When the (10-10) surface of MgLa3Zn4 (R-3m) (4.4 Å film) is calculated with HSE06, the vacuum work function is 3.00 eV.
When a neutral native strontium interstitial in orthorhombic Pd₄SrSi (Pmma) (24-atom cell) is calculated with GAM, the density of electronic states g(E) within roughly 0.4 eV on either side of the Fermi level is 0.419 states/eV per atom.
When the monoclinic Pt₄La₃Ge₂(010) surface (C2/m) (4.3 Å film) is calculated with HSE06 (remark: doubtful: it includes the strain energy of another functional's geometry), the specific surface energy is 1.08 J/m^2.
We ran HSE06 on the (110) surface of W5Ag2 (C2/m) (13.1 Å film) (remark: doubtful: it includes the strain energy of another functional's geometry) and found that its specific surface energy is 2.92 J/m^2.
When a (100) film of Sc3SiN (about 9 Å thick (on the ordered crystal's own axes), with In for the outermost Sc) is calculated with MS0, the vacuum work function is 3.88 eV.
When tetragonal Ag₄YLa₅ (P4/mmm) is calculated with PBEsol, the density of electronic states g(E) within roughly 0.2 eV on either side of the Fermi level is 1.210 states/eV per atom.
When monoclinic Ga₃AlIn₂Te₅Se (Cm) is calculated with HSE06+D3, the ΔE_mix vs. Cm In₂Ga₄Te₅Se and Cm In₂Al₄Te₅Se is 0.324 meV/atom.
We ran vdW-DF-cx on Cd substituting for Sc in orthorhombic LaScO3 (Pnma) (1 in 8) and found that its total spin magnetic moment of the cell is 1 μB and its maximum site-projected spin moment is 0.150 μB.
We ran HSE06 on substitutional antimony on the zinc site (next to 3 S and 1 Te) in rhombohedral ordered ZnS₀.₂₅Se₀.₂₅Te₀.₅ (R3m) (1 in 16) and found that its calculated widest band gap in the vicinity of the Fermi level is 0.777 eV, its calculated energy separation between the highest filled and lowest empty states is 0.777 eV, its total spin magnetic moment of the cell is 1 μB and its maximum site-projected spin moment is 0.340 μB.
We ran r2SCAN+SOC on a neutral sulfur monovacancy (site 1 of 2) in rhombohedral Y₈Ge₃PS₄ (R3̄m) (32-atom cell) and found that its density of electronic states g(E) within roughly 0.4 eV on either side of the Fermi level is 0.248 states/eV per atom.
We ran HSE06 on a neutral platinum monovacancy (site 4 of 5) in tetragonal Pd₃Pt₁₂Ru (P4/mmm) (32-atom cell) and found that its density of electronic states g(E) within roughly 0.4 eV on either side of the Fermi level is 1.017 states/eV per atom.
When dehydroxylated pyrophyllite (Al₂Si₄O₁₁) is calculated with HSE06+D3, the volume is 13.1 A^3/atom. In the lab, it shows a volume of 13.06 Å³/atom (diffraction).
When the (001) surface of TiVO4 (P21/m) (17.9 Å film) is calculated with PBEsol, the maximum site-projected spin moment is 0.720 μB.
When the monoclinic TaCs₂F₂Br₄(110) surface (C2/m) (6.1 Å film) is calculated with r2SCAN+rVV10+SOC, the density of electronic states g(E) within roughly 0.2 eV on either side of the Fermi level is 0.566 states/eV per atom.
When substitutional lead on the indium site in trigonal ordered In₀.₂₅Ga₀.₇₅As (P3m1) (1 in 4) is calculated with r2SCAN, the lattice parameter along the a axis is 4.091 Å, the c-axis length is 13.53 Å, the doped-site bond distance d_avg, averaged over the 4 nearest neighbours is 2.714 Å and the ΔV_atom/V_atom is 1.489 %.
We ran PBEsol on a neutral yttrium antisite on the palladium site (next to 4 Ca and 8 Pd) in tetragonal Pd₆YCa (P4/mmm) (32-atom cell, from the pure elements) and found that its E_f is -1.10 eV.